First-principles data

Compound, Symmetry, System, experimental value, Functional, Remark, Result
barium lead hydride BaPbH6, R-3m, -, -, SCAN, doubtful: it includes the strain energy of another functional's geometry, ΔH_f 0.14 eV/atom
chromium telluride CrTe2, Pa-3, spins antiparallel between neighbouring (111) planes, CrTe2 (P-3m1): saturation moment per atom 0.5667 μB, revPBE, -, magnetic moment 0.00 μB/atom
strontium cobalt phosphide SrCo2P2, I4/mmm, +1.6% [001] uniaxial strain, unstrained SrCo2P2 (I4/mmm): volume 16.71 Å³/atom (diffraction), CHGNet 0.3.0 (machine-learned potential), -, cell volume per atom 16.6 Å³/atom
NaCdP, P63mc, -, -, PBE0, -, calculated band-gap energy 1.62 eV
Ni2CuIn intermetallic, F-43m, -, -, r2SCAN, -, density 9.428 g/cc; average nearest-neighbor distance ⟨d_NN⟩ 2.567 Å; unit-cell edge length a 5.928 Å; average of the 8 shortest interatomic distances from the In site 2.567 Å
manganese oxide MnO, I-4m2, (001) in-plane biaxial strain of -1.5%, -, SevenNet-0 (machine-learned potential), doubtful: it relaxed to a cell whose proportions differ from the given one's by over 8%, strain energy E_s 1.535 meV atom⁻¹; direction-averaged in-plane stress σ_ip (positive for tension) -1.148 GPa
tin silicide SnSi7, I-42m, at the lattice parameters of GeSi7, -, PET-MAD-S 1.6 (machine-learned potential), -, bulk modulus K 103 GPa
zirconium tin platinum telluride ZrSn2PtTe8, C2/m, -, -, r2SCAN, -, calculated band-gap energy 0.00 eV
Al3As2Sb, P3m1, -, -, PBE0, -, calculated smallest valence-to-conduction band gap at the same k-point 1.986 eV
tantalum molybdenum vanadium carbide Ta3Mo2VC6, Pm, -, -, PBE, -, cell volume per atom 10.6 Å³/atom
Ge4SSe3, Pm, +2.4% [100] uniaxial strain, -, rVV10, -, strain energy E_s 0.788 meV atom⁻¹; uniaxial stress σ (positive in tension) 0.416 GPa
tantalum niobium carbide Ta5NbC6, Pmmm, (001) in-plane biaxial strain of -1.5%, -, PBEsol, -, strain energy E_s 11.71 meV atom⁻¹; direction-averaged in-plane stress σ_ip (positive for tension) -11.51 GPa
Sc3InAl2N6, Cm, +1.5% biaxial strain in the (001) plane, -, PBEsol, -, lowest zone-center optical phonon frequency (negative if imaginary) 129.1 cm⁻¹
Fe4Co3Ni, Cmmm, -1% biaxial strain in the (001) plane, -, WC, -, average DOS within approximately ±0.2 eV of the Fermi level 1.020 states/eV per atom; spin polarization P close to the Fermi level -71.35 %; largest single-site spin moment (m_max) 2.674 μ_B
lithium indium aluminum selenide Li2InAlSe4, I-4, -, -, PBE, -, calculated band-gap energy 2.27 eV
GeN4SiZn2, P2_1, (001) in-plane biaxial strain of +1.5%, -, PBEsol, -, CBM effective mass 0.25 m_0
TbP, I4/mmm, -, TbP (rock salt): ordered moment 6.2 μB (for Tb), r2SCAN, -, largest single-site spin moment (m_max) 5.828 μ_B
cadmium zinc sulfide CdZn2S3, R3, (0001) in-plane biaxial strain of -1%, -, HSE06@PBE, -, calculated smallest valence-to-conduction band gap at the same k-point 2.606 eV
HfNiGe2, Pmc21, +1.5% biaxial strain in the (001) plane, -, PBE, -, cell volume per atom 16.8 Å³/atom
fluorite-type SiO2, Fm-3m, -, SiO2 (P3221): volume 13.03 Å³/atom (diffraction), PBEsol, -, cell volume per atom 7.8 Å³/atom
K2SnCl6, P21/c, -, K2SnCl6 (Fm-3m): formation enthalpy -1477 kJ/mol (298 K), PET-OMat-S (machine-learned potential), -, ΔH_f -1.66 eV/atom
zincblende AlP, -, (110) in-plane biaxial strain of -2.4%, "unstrained AlP (cubic, F-43m): density 2.4 g/cm³ (300 K)", PBE, -, density 2.375 g/cc; average nearest-neighbor distance ⟨d_NN⟩ 2.350 Å; smallest first-neighbour distance of aluminum 2.350 Å; d_max from Al to its first coordination shell 2.374 Å; strain along the (110) plane normal 1.632 %
SSe2Y2, P-6m2, "(0001) in-plane biaxial strain of +2%, no out-of-plane cell relaxation", -, PBEsol, -, lowest zone-center optical phonon frequency (negative if imaginary) 41.19 cm⁻¹; mean high-frequency relative permittivity 6.350
scandium indium nitride Sc4InN5, R-3m, +1.5% [11-20] uniaxial strain, -, LAK, -, calculated smallest valence-to-conduction band gap at the same k-point 2.006 eV